First-principles data

NaAsF₆ (R-3, No. 148) / HSE06, on the structure from r2SCAN+rVV10, of the electrons alone, at long wavelengths / refractive index in HSE06 1.368 / birefringence in HSE06 0.004
CsAlO₂ (Fd-3m, No. 227) / HSE06, on the structure from r2SCAN, of the electrons alone, at long wavelengths / refractive index in HSE06 1.733 / birefringence in HSE06 0.000
NaAg₃Sc₄S₈ (P-3m1, No. 164) / HSE06, on the structure from r2SCAN+rVV10, of the electrons alone, at long wavelengths / refractive index in HSE06 2.668 / birefringence in HSE06 0.050
Sr₃O(O₂)₂ (C2/m, No. 12) / HSE06, on the structure from r2SCAN, of the electrons alone, at long wavelengths / refractive index in HSE06 1.761 / birefringence in HSE06 0.081
SrSnO₃ (Imma, No. 74) / HSE06, on the structure from r2SCAN, of the electrons alone, at long wavelengths / refractive index in HSE06 1.948 / birefringence in HSE06 0.017
KLiSiF₆ (P312, No. 149) / HSE06, on the structure from r2SCAN+rVV10, of the electrons alone, at long wavelengths / refractive index in HSE06 1.332 / birefringence in HSE06 0.005
K₃Be₄(P₃O₁₀)(PO₄)₂ (P2₁2₁2, No. 18) / HSE06, on the structure from r2SCAN+rVV10, of the electrons alone, at long wavelengths / refractive index in HSE06 1.482 / birefringence in HSE06 0.009
Lu₃GaZr₂F₂₀ (P1, No. 1) / HSE06, on the structure from r2SCAN, of the electrons alone, at long wavelengths / refractive index in HSE06 1.430 / birefringence in HSE06 0.027
PdPtS₂ (Pmmm, No. 47) / HSE06, on the structure from r2SCAN, of the electrons alone, at long wavelengths / refractive index in HSE06 3.316 / birefringence in HSE06 0.779
Ba₃In₂N₄ (C2/c, No. 15) / HSE06, on the structure from r2SCAN, of the electrons alone, at long wavelengths / refractive index in HSE06 2.552 / birefringence in HSE06 0.131
CaSn(BO3)2 (R-3) / HSE06, on the structure from r2SCAN+rVV10, of the electrons alone, at long wavelengths / refractive index in HSE06 1.732 / birefringence in HSE06 0.117 [measured: refractive index 1.778 (nordenskiöldine, at 589 nm, in the basal plane), size of the birefringence 0.118 (nordenskioldine)]
AgAlSiTe4 (I-4) / HSE06, on the structure from r2SCAN+rVV10, of the electrons alone, at long wavelengths / refractive index in HSE06 2.855 / birefringence in HSE06 0.013
BAsO₃ (Cc, No. 9) / HSE06, on the structure from r2SCAN, of the electrons alone, at long wavelengths / refractive index in HSE06 1.690 / birefringence in HSE06 0.191
La₂Be₂O₅ (C2/c, No. 15) / HSE06, on the structure from r2SCAN, of the electrons alone, at long wavelengths / refractive index in HSE06 1.995 / birefringence in HSE06 0.072
MgGa₂Te₄ (I-4, No. 82) / HSE06, on the structure from r2SCAN+rVV10, of the electrons alone, at long wavelengths / refractive index in HSE06 2.724 / birefringence in HSE06 0.067
Rb₂HfF₆ (P-3m1, No. 164) / HSE06, on the structure from r2SCAN, of the electrons alone, at long wavelengths / refractive index in HSE06 1.442 / birefringence in HSE06 0.016
Ca₂Ti₃O₈ (C2/m, No. 12) / HSE06, on the structure from r2SCAN, of the electrons alone, at long wavelengths / refractive index in HSE06 2.017 / birefringence in HSE06 0.275
RbB₂F₇ (C2, No. 5) / HSE06, on the structure from r2SCAN+rVV10, of the electrons alone, at long wavelengths / refractive index in HSE06 1.306 / birefringence in HSE06 0.015
CsSbB₂O₆ (Pna2₁, No. 33) / HSE06, on the structure from r2SCAN, of the electrons alone, at long wavelengths / refractive index in HSE06 1.701 / birefringence in HSE06 0.069
LiPF₆ (R-3, No. 148) / HSE06, on the structure from r2SCAN+rVV10, of the electrons alone, at long wavelengths / refractive index in HSE06 1.298 / birefringence in HSE06 0.009
LaPO₄ (P2₁/c, No. 14) / HSE06, on the structure from r2SCAN, of the electrons alone, at long wavelengths / refractive index in HSE06 1.783 / birefringence in HSE06 0.057 [measured: refractive index 1.787 (monazite, at 589 nm, middle principal value)]
Ruddlesden-Popper Sr2TiO4 (I4/mmm) / HSE06, on the structure from r2SCAN, of the electrons alone, at long wavelengths / refractive index in HSE06 2.053 / birefringence in HSE06 0.030
KBF₄ (I-42m, No. 121) / HSE06, on the structure from r2SCAN+rVV10, of the electrons alone, at long wavelengths / refractive index in HSE06 1.307 / birefringence in HSE06 0.012 [measured: KBF4 (Pnma): size of the birefringence 0.001; KBF4 (avogadrite, Pnma): refractive index 1.3 (at 589 nm)]
NaBeF₃ (Cc, No. 9) / HSE06, on the structure from r2SCAN+rVV10, of the electrons alone, at long wavelengths / refractive index in HSE06 1.284 / birefringence in HSE06 0.010
aphthitalite (K₃Na(SO₄)₂) / HSE06, on the structure from r2SCAN, of the electrons alone, at long wavelengths / refractive index in HSE06 1.493 / birefringence in HSE06 0.012 [measured: refractive index 1.499 (powder, at 589 nm, along c, grain immersion), size of the birefringence 0.006 (glaserite)]
Cs₉Mo₆Re₅O₄₀ (P1, No. 1) / HSE06, on the structure from r2SCAN, of the electrons alone, at long wavelengths / refractive index in HSE06 1.628 / birefringence in HSE06 0.054
K₄Ba₅W₇O₂₈ (P-4, No. 81) / HSE06, on the structure from r2SCAN, of the electrons alone, at long wavelengths / refractive index in HSE06 1.700 / birefringence in HSE06 0.013
AuRhS₂ (R-3m, No. 166) / HSE06, on the structure from r2SCAN, of the electrons alone, at long wavelengths / refractive index in HSE06 3.183 / birefringence in HSE06 0.055
CaRe₂O₈ (P4/nnc, No. 126) / HSE06, on the structure from r2SCAN, of the electrons alone, at long wavelengths / refractive index in HSE06 1.600 / birefringence in HSE06 0.023
Na₂CdF₄ (I-42d, No. 122) / HSE06, on the structure from r2SCAN, of the electrons alone, at long wavelengths / refractive index in HSE06 1.472 / birefringence in HSE06 0.022
Mg(BF4)F (C2/c) / HSE06, on the structure from r2SCAN+rVV10, of the electrons alone, at long wavelengths / refractive index in HSE06 1.344 / birefringence in HSE06 0.007
NaOCN (R3m) / HSE06, on the structure from r2SCAN, of the electrons alone, at long wavelengths / refractive index in HSE06 1.455 / birefringence in HSE06 0.247 [measured: refractive index 1.627 (F5_1 type, at 589 nm, along c)]